Simulation summary

* CdHg2Zn2Te5 (space group I-4m2), (100) surface, 8.9 Å film: HISS computed lowest direct band-gap energy E_dir 1.959 eV
* tetragonal CuRbFCl2 (1 0 0) surface (space group #140), film thickness 14.6 Å: GGA-PBEsol surface energy per unit area 0.20 J/m^2
* monoclinic Al2Zn2Au5 (0 1 0) surface (space group #12), film thickness 8.7 Å: GGA-PBEsol computed Eg 0.00 eV
* tetragonal ordered Cd0.75Zn0.25Te (space group #121): rMS-RPBEl V/N 34.0 A^3/atom
* rhombohedral NiCo3Fe (space group #160), Mn-for-Fe substitution (MnFe), 1/7 substitution: r²SCAN D(E) averaged from about 0.4 eV below to about 0.4 eV above EF 0.807 states/eV per atom, degree of spin polarisation around EF -67.95 %, total spin magnetic moment of the cell 63.96 μ_B, max. atomic spin moment ms 3.422 μ_B
* trigonal VMnInF6 (space group #149), neutral missing F atom (Va_F), cell size N_atoms = 27: PBE0 (remark: doubtful) computed widest DOS gap near the Fermi level EF 2.168 eV
* monoclinic ZnLiKTe2 (1 0 0) surface (space group #12), film thickness 6.0 Å: optB86b-vdW ionisation energy 3.91 eV
* tetragonal Ni2Mn3 (space group #123): PBEsol+DMFT largest screened d-shell local moment in the paramagnetic phase 3.610 μ_B, largest instantaneous d-shell magnetic moment 3.747 μ_B
* tetragonal Sn4In3AgBa2 (space group #115): r²SCAN+SOC D(E) averaged from about 0.4 eV below to about 0.4 eV above EF 0.330 states/eV per atom
* AgCd2GaS4 (space group I-42m): HSE06 V/N 23.6 A^3/atom; vs lab value: AgCd2GaS4 (Pmn21): volume 23.30 Å³/atom (293 K, diffraction)
* trigonal MnTlAsI6 (space group #149), neutral interstitial Mn (Mn_i), 27-atom cell, chemical potentials of the pure elements: MACE-MPA-0 (machine-learned potential) ΔEf 0.07 eV
* monoclinic Pt2TiS3Se3 (space group #8), neutral missing S atom (VS) (site 1 of 3), 27-atom cell, chemical potentials of the pure elements: r²SCAN+D3(BJ) ΔEf 1.89 eV